[DFT (r2SCAN)] Rb2CuCl2F2 in Immm, No. 71: formation enthalpy = -2.05 eV per atom
[r²SCAN+U] Ba2FeV2O9 in P21/m, No. 11: formation enthalpy = -2.58 eV per atom
[r²SCAN+rVV10] Mg5BiSb2 in Immm: formation enthalpy = -0.30 eV per atom
[DFT (r2SCAN)] Ti5B2Te in I4/mcm, No. 140: formation enthalpy = -0.62 eV per atom
[DFT (r2SCAN)] Bi2ScO4I in P4/mmm: formation enthalpy = -1.97 eV per atom
[DFT (r2SCAN)] CsLiTiF6 in Pbcn, No. 60: formation enthalpy = -3.53 eV per atom
[r²SCAN+rVV10] K2Mn3Se4 in Ibam, No. 72: formation enthalpy = -1.18 eV per atom
[r²SCAN+U] K2Ni2TeO6 in C2/m, No. 12: formation enthalpy = -1.53 eV per atom
[DFT (r2SCAN)] Ba4PoO6 in R-3c, No. 167: formation enthalpy = -2.39 eV per atom
[DFT (r2SCAN)] VNiIr2 in P4/mmm: formation enthalpy = -0.41 eV per atom
[r²SCAN+rVV10] RbBaInBr6 in P-31c, No. 163: formation enthalpy = -1.69 eV per atom
[DFT (r2SCAN)] Sc2RhGe3 in Cm, No. 8: formation enthalpy = -0.72 eV per atom
[DFT (r2SCAN)] MnNiSb2 in P-3m1: formation enthalpy = -0.21 eV per atom
[DFT (r2SCAN)] Ca2Pt6AsP in Pmmn, No. 59: formation enthalpy = -0.84 eV per atom
[DFT (r2SCAN)] L12 ScPt3: formation enthalpy = -1.12 eV per atom; vs measured: formation enthalpy = -380 kJ/mol, or -0.98 eV/atom
[DFT (r2SCAN)] Rb2K3IO6 in C2/m, No. 12: formation enthalpy = -1.35 eV per atom